Calculations on Ba2Au4InGe3 (P-4m2) with r2SCAN meta-GGA yield a bulk modulus of 72 GPa.
With r2SCAN meta-GGA, we obtain for B$_4$CoFe$_3$ (Pm, #6) a bulk modulus of 238 GPa.
Calculations on FeLaO$_6$SnZn (Pc, #7) with r²SCAN+U yield a bulk modulus of 146 GPa.
Calculations on H$_6$O$_{16}$S$_4$Zn (P2$_1$/c, #14) with r²SCAN+rVV10 yield a bulk modulus of 25 GPa.
Calculations on Al$_8$FeSc$_2$ (P4/mmm, #123) with r2SCAN meta-GGA yield a bulk modulus of 96 GPa.
With r2SCAN meta-GGA, we obtain for CrP$_4$ (Cc, #9) a bulk modulus of 96 GPa. Measurements on CrP4 (C2/c) find a bulk modulus of 132.3 GPa (powder, X-ray diffraction in a diamond anvil cell).
Calculations on ScNbB4 (Immm) with r2SCAN meta-GGA yield a bulk modulus of 249 GPa.
Calculations on AgGaSc (Imm2, #44) with r2SCAN meta-GGA yield a bulk modulus of 94 GPa.